Simulation summary

orthorhombic ordered Ba$_{1.5}$Sr$_{0.5}$PbO$_4$ [Amm2, No. 38], on the lattice of Ba3SrSn2O8 | DFT-r2SCAN (remark: doubtful) | hole mass (harmonic mean over directions): 0.572 m_e
triclinic C$_{12}$H$_8$N$_2$O$_4$ [P$\bar{1}$, No. 2], at 1 GPa | HSE06+D3 | lattice constant a: 3.621 Å | lattice constant b: 6.217 Å | lattice constant c: 10.64 Å | density: 1.734 g/cm³ | mean distance to the nearest neighbour: 1.157 Å | shortest distance from N to its first shell of neighbours: 1.321 Å; vs lab value: C12H8N2O4 (P-1): a = 3.738, b = 6.393, c = 10.779 Å (single crystal, 298 K, single-crystal X-ray diffraction, on the paper's own axes)
tetragonal FeCo$_2$Ga [P4/mmm, No. 123] | DFT-PBEsol (remark: without LO-TO splitting) | top optical phonon: 297 cm-1
tetragonal TbCuAs$_2$ [P4/nmm, No. 129], +1.5% biaxial strain in the (001) plane | SevenNet-l3i5 (machine-learned potential) | energy relative to the unstrained cell: 3.505 meV/atom | mean in-plane stress, positive in tension: 1.929 GPa
tetragonal Ca$_2$Cu$_2$ZnO$_2$S$_2$ [I4/mmm, No. 139], +3% biaxial strain in the (100) plane, other dimensions held | DFT-PBEsol | mean electron mass: 0.19 m_e
Mg3PtAu2 [P4/mmm] | DFT (LDA) | lowest optical phonon at the zone centre (negative if imaginary): 68.55 cm⁻¹
hexagonal ZrO [P-62m], +1.5% biaxial strain in the (0001) plane | TPSS | density of states within about 0.2 eV of the Fermi level: 0.062 states/eV per atom
tetragonal Y$_2$Co$_2$O$_5$ [P4$_2$/m, No. 84] | optB88-vdW | density of states within about 0.4 eV of the Fermi level: 0.507 states/eV per atom | spin polarisation near the Fermi level: -84.34 % | largest spin moment on one atom: 0.937 μB
As2O3 [R3m], -3% uniaxial strain along [1-100] | DFT (LDA) (remark: doubtful: it relaxed to a cell whose proportions differ from the given one's by over 8%) | volume: 16.2 Å³/atom; vs lab value: unstrained As2O3 (P21/c): volume = 15.41 Å³/atom (diffraction)
hexagonal BaPt [P6$_3$/mmc, No. 194] | DFT-r2SCAN | calculated band gap: 0.00 eV
trigonal Mg$_2$Ti$_4$CN [P$\bar{3}$m1, No. 164], -1% uniaxial strain along [0001] | rMS-RPBEl | density of states within about 0.2 eV of the Fermi level: 0.633 states/eV per atom | energy relative to the unstrained cell: 0.926 meV/atom | uniaxial stress, positive in tension: -1.915 GPa
orthorhombic Mo$_2$RhNi [Pmmn, No. 59] | DFT-r2SCAN | energy of formation: -0.09 eV/atom
tetragonal Ba$_2$Fe$_2$OSe$_2$H$_2$ [I4/mmm, No. 139] | CHGNet 0.3.0 (machine-learned potential) | lowest optical phonon at the zone centre (negative if imaginary): -38.22 cm⁻¹
fcc copper | DFT-r2SCAN | density of states within about 0.2 eV of the Fermi level: 0.283 states/eV per atom | mean Fermi velocity: 11.51 10⁵ m/s | shear modulus (Hill average): 58.00 GPa | Young's modulus (Hill average): 155.5 GPa | elastic constant C11: 199.7 GPa | elastic constant C12: 143.5 GPa; vs lab value: shear modulus = 44.1 GPa (291 K), Young's modulus = 130 GPa (soft), C11 = 176.2 GPa (fcc), C12 = 121 GPa (single crystal, 300 K)
Nb3Si5C8 [P3m1], at 6 GPa | PET-OMat-S (machine-learned potential) | volume: 11.6 Å³/atom
monoclinic FeNi$_4$Cu$_2$ [C2/m, No. 12] | DFT-PBEsol | volume: 10.7 Å³/atom
orthorhombic Rh$_2$Pd$_3$Pt$_3$ [C222, No. 21] | DFT-PBEsol | volume: 14.4 Å³/atom
orthorhombic Cu$_2$Au$_3$Sn [Cmmm, No. 65], on the lattice of Cu2In3Sn | DFT-PBEsol | density of states within about 0.2 eV of the Fermi level: 0.352 states/eV per atom
Fe2Co3PtNi2 [Cmmm] | PET-OMat-S (machine-learned potential) | bulk modulus: 186 GPa
orthorhombic ordered SnCdS$_{1.5}$Se$_{0.5}$ [Pmm2, No. 25], on the lattice of Pb2Cd2S3Se | CAM-B3LYP | calculated smallest direct gap: 3.738 eV | median energy of the optical transitions: 7.668 eV
trigonal Ca$_3$HfMn$_2$O$_9$ [P$\bar{3}$m1, No. 164] | DFT-PBEsol | net moment: 0.00 μB/atom
Bi4Ti3O12 [I4/mmm] | DFT-r2SCAN | volume: 12.6 Å³/atom; vs lab value: Bi4Ti3O12 (Fmmm): volume = 12.97 Å³/atom (diffraction)
tetragonal Y$_2$SeO$_6$ [I$\bar{4}$2m, No. 121], -3% biaxial strain in the (110) plane, other dimensions held | DFT-r2SCAN (remark: doubtful) | hole mass (harmonic mean over directions): 1.754 m_e
rhombohedral MnFe$_3$Ga$_4$ [R3, No. 146] | PET-OMat-S (machine-learned potential) | volume: 13.5 Å³/atom